DFT results

Compound & Space group & Case & experimental value & Method & Remark & Result \\
\hline
monoclinic indium(III) iodide & P2$_{1}$/c & -3% biaxial strain in the (001) plane & - & DFT-LDA & - & E(ε) − E(0) 4.861 meV/atom; mean in-plane normal stress in the tension-positive convention -0.708 GPa \\
rhombohedral Al$_{2}$LaO$_{6}$Y & R32 & +1.2% uniaxial strain along [0001] & - & MACE-MPA-0 (machine-learned potential) & - & E(ε) − E(0) 1.585 meV/atom; uniaxial stress (+ tensile, − compressive) 3.881 GPa \\
PbZrO3 & I4/m & on the lattice of PbTiO3 & - & mBJ & - & reciprocal of the direction-averaged inverse hole effective mass 1.113 m₀ \\
Li3Ag5O4 & C2/m & - & - & GGA-PBEsol & - & volume per atom 14.3 Å³ per atom \\
GeIn$_{2}$Te$_{4}$ & - & isolated sheet, +1.5% biaxial strain in its plane & - & GGA-PBEsol & - & density of states within about 0.2 eV of the Fermi energy 0.224 states/eV per atom; E(ε) − E(0) 3.168 meV/atom; average in-plane stress (tensile positive) 1.428 N/m \\
monoclinic FeH$_{4}$NiO$_{4}$ & P2/m & - & - & HSE & - & computed electronic band gap 2.59 eV \\
cubic perovskite barium titanate & - & +1.5% biaxial strain in the (001) plane & unstrained BaTiO3 (Pm-3m): volume = 12.86 Å³/atom (diffraction) & GGA-PBEsol & - & volume per atom 12.9 Å³ per atom \\
trigonal AlBP$_{2}$ & P$\bar{3}$m1 & - & - & GGA-PBE & doubtful: the cell's symmetry or starting geometry may have kept it from a lower structure & density of states within about 0.2 eV of the Fermi energy 0.316 states/eV per atom \\
tetragonal CoMnS & P4/nmm & - & - & GGA-PBEsol & - & magnetic moment 1.31 Bohr magnetons per atom \\
tetragonal Al$_{2}$FeLa$_{3}$O$_{9}$ & P4/mmm & - & - & GGA-PBEsol & doubtful: the k-mesh, or the interpolation on it, may be too coarse & maximum spin magnetic moment on a single atom 2.220 μ_B \\
BaVSi2O7 & Cmcm & - & - & r²SCAN & - & maximum spin magnetic moment on a single atom 1.060 μ_B \\
Li2NbSe2 & P-4m2 & P-4m2 order with 33% unlike pairs & - & r²SCAN & - & density of states within about 0.4 eV of the Fermi energy 0.740 states/eV per atom; total energy with respect to the P$\bar{4}$m2 configuration with 67% unlike-atom pairs 15.78 meV/atom \\
CaAl2HfO6 & Imm2 & - & - & GGA-PBEsol & - & volume per atom 9.9 Å³ per atom \\
orthorhombic Cr$_{4}$FeMgO$_{8}$ & Imm2 & +1.5% uniaxial strain along [100] & - & r²SCAN & - & magnetic moment 0.29 Bohr magnetons per atom \\
hexagonal Mo$_{5}$N$_{8}$W$_{3}$ & P$\bar{6}$m2 & -2.25% biaxial strain in the (0001) plane & - & r²SCAN & - & density of states within about 0.4 eV of the Fermi energy 0.359 states/eV per atom; E(ε) − E(0) 26.37 meV/atom; mean in-plane normal stress in the tension-positive convention -19.11 GPa \\
tetragonal CsLaO$_{2}$ & P4mm & - & - & GGA-PBE & - & computed direct band gap 1.367 eV \\
A-type lanthanum oxide & - & +2% uniaxial strain along [0001] & - & GGA-PBE & - & average lateral strain -0.479 % \\
monoclinic GeSi$_{3}$ & C2/m & -1.5% uniaxial strain along [100] & - & MACE-MPA-0 (machine-learned potential) & - & E(ε) − E(0) 2.169 meV/atom; uniaxial stress (+ tensile, − compressive) -2.204 GPa \\
tetragonal GeSiW & I4mm & +2.25% biaxial strain in the (100) plane & - & GGA-PBEsol & - & c lattice constant 8.196 angstrom; calculated density 10.77 g/cc; mean nearest-neighbour distance 2.655 angstrom; shortest center-to-vertex distance in the W coordination polyhedron 2.647 angstrom; maximum first-shell bond length around tungsten 2.814 angstrom; strain component in the direction normal to (100) -1.279 % \\
trigonal C$_{2}$SiZr & P3m1 & - & - & MACE-MPA-0 (machine-learned potential) & without LO-TO splitting & highest optical phonon frequency at Γ 701 1/cm \\
hexagonal GeIrPd & P6$_{3}$/mmc & - & - & DFT-LDA & - & volume per atom 14.1 Å³ per atom \\
As4SeS & Pc & - & - & MACE-MPA-0 (machine-learned potential) & doubtful: it includes the strain energy of another functional's geometry & formation energy 0.05 eV atom⁻¹ \\
hexagonal MoNbS$_{4}$ & P$\bar{6}$m2 & +1% uniaxial strain along [1-100], other dimensions held & - & PBE+D3(BJ) & - & density of states within about 0.2 eV of the Fermi energy 0.433 states/eV per atom \\
tetragonal yttrium tantalate & P$\bar{4}$m2 & at 7.5 GPa & YTaO4 (phase not stated) at ambient pressure: density = 7.5 g/cm³ (Nb-activated phosphor) & GGA-PBEsol & - & unit-cell parameter a 3.515 angstrom; c lattice constant 5.242 angstrom; calculated density 8.561 g/cc; mean nearest-neighbour distance 2.087 angstrom; shortest center-to-vertex distance in the O coordination polyhedron 2.014 angstrom; maximum first-shell bond length around oxygen 2.514 angstrom \\